At the r²SCAN level, Zr6InSn (P-6m2) shows a zz component of the In electric-field-gradient tensor in its principal axis system of 0.85 ×10²¹ V/m², a (Vxx − Vyy)/Vzz at the In site of 0.00, a magnitude of CQ(In) of 15.9 MHz, a highest pure quadrupole resonance frequency of indium of 2.65 MHz, a zz component of the Sn electric-field-gradient tensor in its principal axis system of 0.67 ×10²¹ V/m² and a (Vxx − Vyy)/Vzz at the Sn site of 0.00.
At the r²SCAN level, Ra2PuSnO6 (Fm-3m) shows a calculated minimum direct energy gap of 0.91 eV and a calculated fundamental gap including spin–orbit effects of 0.96 eV.
At the r²SCAN level, YRuIn5 (P4/mmm) shows an intensity reflection coefficient at 450 nm of 57 %, an intensity reflection coefficient at 550 nm of 53 %, an intensity reflection coefficient at 633 nm of 50 % and an intensity reflection coefficient at 650 nm of 50 %.
At the r2SCAN+rVV10 level, SbAs (P2_13) shows an average volume per atom of 28.1 Å³/atom. Experimentally, SbAs (R-3m) has a volume of 25.35 Å³/atom (diffraction).
According to GW (G₀W₀@r2SCAN), cubic HfO2 (Fm-3m) has a calculated bandgap of 5.80 eV. In the lab, HfO2 (phase not stated) shows a band gap of 5.8 eV.
At the r²SCAN level, Rb2K2V2O7 (C2/m) shows an average volume per atom of 18.1 Å³/atom.
At the r²SCAN level, Ca3Au8Sn (R3m) shows a real part of the dielectric function at 633 nm of -9.4 and an imaginary part of the dielectric constant at a wavelength of 633 nm of 13.
According to r2SCAN + SOC, Rb6O2Se (P31m) has a magnitude of the valence-band spin splitting of 0.00 meV and a CB spin splitting of 0.00 meV.
According to r2SCAN+rVV10, BaSrCu (Pm) has an average volume per atom of 43.0 Å³/atom.
According to r²SCAN, Fe5RhIr6 (Cmmm) has a NN Fe–Ir separation of 2.58 angstrom and a NN Rh–Ir separation of 2.66 angstrom.
At the r2SCAN+U+rVV10 level, K6V3Cl14 (P3) shows an energy separation to the next valence band of the same spin of 0.00 eV and an energy separation between the spin-up and spin-down valence-band maxima of 2.03 eV.
According to r²SCAN, Ag4ZnAl3 (I4/mmm) has a zz component of the Ag electric-field-gradient tensor in its principal axis system of 0.48 ×10²¹ V/m², a (Vxx − Vyy)/Vzz at the Ag site of 0.31, a zz component of the Zn electric-field-gradient tensor in its principal axis system of 0.34 ×10²¹ V/m², a (Vxx − Vyy)/Vzz at the Zn site of 0.16, a magnitude of CQ(Zn) of 0.999 MHz and a highest pure quadrupole resonance frequency of zinc of 0.298 MHz.
According to r2SCAN+U+rVV10, TlAgFeCl5 (C2/c) has an energy above hull (E_hull) of 33 meV atom⁻¹, a ρ of 4.11 g/cm3 and a formation enthalpy with spin-orbit coupling of -0.938 eV per atom.
At the r²SCAN level, Cs2NaRhH6 (P-3m1) shows an average volume per atom of 19.4 Å³/atom.
According to r2SCAN shifted to the HSE06 gap + SOC, 6H-PbI2 (P3m1) has an ordinary index no at 589 nm (E ⊥ c) of 3.08 and a refractive index along the c axis at 589 nm of 2.82. In the lab, PbI2 (P-3m1) shows a refractive index of 2.8 (at 589 nm, in the basal plane) and a refractive index of 2.13 (at 589 nm, along c).
According to r2SCAN+rVV10, PTeS3 (P2_1/c) has an occupied S 3p band center relative to the valence band maximum of -3.39 eV.
At the r²SCAN level, MgNi4In (F-43m) shows a ħω_p of 4.50 eV, a vF,rms of 3.50 ×10⁵ m/s and a ρ0λ product of 8.91 ×10⁻¹⁶ Ω m².
According to r²SCAN, Rh2PtSb (Immm) has an unscreened Drude plasma energy of 4.85 eV, a smallest principal Drude plasma energy ħω_p of 4.01 eV, a lowest bulk plasmon energy of 21.96 eV, a plasmonic quality factor −ε1/ε2 at 633 nm of 0.25, a solar absorptance αs (opaque) of 37 % and a luminous transmittance T_lum for a 10 nm thin film of 21 %.
At the r²SCAN level, SrPd3O4 (Pm-3n) shows a small-sphere absorption in water over the 400–700 nm range of 20 μm²/μm³ and a small-sphere absorption in water over the 700–1350 nm range of 5.4 μm²/μm³.
According to r2SCAN+rVV10 shifted to the HSE06 gap, RhI3 (C2/m) has a refractive index at 589 nm nearly normal to the ab plane of 3.44, a refractive index nb at 589 nm of 3.81 and a RI at 589 nm (vibration direction 9° from a) of 3.94.
According to r²SCAN, MgSc2SnO6 (R3) has a 3d orbital population per Sc atom (occupied states) of 1.2, an occupied Sc 3d band center relative to the valence band maximum of -2.09 eV, a 5s orbital population per Sn atom (occupied states) of 0.6, an occupied Sn 5s band center relative to the valence band maximum of -5.78 eV, a 5p orbital population per Sn atom (occupied states) of 0.9 and an occupied Sn 5p band center relative to the valence band maximum of -3.25 eV.
At the r²SCAN level, Cu4Au3 (I4/mmm) shows a density of states at the Fermi energy including spin-orbit interaction of 0.29 per eV per atom.
At the r2SCAN+rVV10 level, FrCuCl6 (P-1) shows a calculated minimum direct energy gap of 0.95 eV, a calculated fundamental gap including spin–orbit effects of 0.79 eV and a calculated smallest direct gap including spin–orbit coupling (SOC) of 0.94 eV.
At the r2SCAN+rVV10 level, Cs2RbInCl6 (Pmmn) shows an energy above hull (E_hull) of 28 meV atom⁻¹, a cohesive energy (E_coh) of 3.32 eV per atom and a ρ of 3.27 g/cm3.
According to r²SCAN, ScIr4Al3 (P4/mmm) has a ħω_p of 3.29 eV, a vF,rms of 5.79 ×10⁵ m/s, a ρ0λ product of 30.4 ×10⁻¹⁶ Ω m², a minimum plasma frequency of 3.13 eV, a ħω_p (max) of 3.37 eV and a best-axis ρλ of 26.1 ×10⁻¹⁶ Ω m².
At the r²SCAN level, Ca2ZrRuO6 (P2_1/c) shows a ΔEf of -2.81 eV per atom.
At the r²SCAN level, SrY2Ag2 (P4/mbm) shows a small-sphere absorption in water over the 400–700 nm range of 39 μm²/μm³ and a small-sphere absorption in water over the 700–1350 nm range of 6.1 μm²/μm³.
At the r²SCAN level, Ca4AuZn3 (Pmm2) shows an intensity reflection coefficient at 450 nm of 59 %, an intensity reflection coefficient at 550 nm of 67 %, an intensity reflection coefficient at 633 nm of 76 % and an intensity reflection coefficient at 650 nm of 76 %.
According to r2SCAN+rVV10 shifted to the HSE06 gap, SrV2F12 (P-4m2) has a direct optical absorption onset E_onset at 1 μm⁻¹ of 5.03 eV, a calculated energy difference ΔE (absorption onset minus band gap) of 0.20 eV, a direct optical absorption onset E_onset at 10 μm⁻¹ of 5.11 eV, an α_direct at λ = 589 nm of 0.00 per μm and a photovoltaic efficiency limit of a 0.5 μm film from direct optical transitions of 0.0 %.
At the r2SCAN+rVV10 level, rock-salt PbTe (Fm-3m) shows an average volume per atom of 34.2 Å³/atom. In the lab, it shows a volume of 33.90 Å³/atom (diffraction).
According to r²SCAN, Ni3AuSi6 (R-3m) has a NN Ni–Si separation of 2.26 angstrom and a NN Ni–Au separation of 2.54 angstrom.
According to r²SCAN, Sc4Zn2Al5 (P2/m) has an intensity reflection coefficient at 450 nm of 52 %, an intensity reflection coefficient at 550 nm of 50 %, an intensity reflection coefficient at 633 nm of 52 % and an intensity reflection coefficient at 650 nm of 52 %.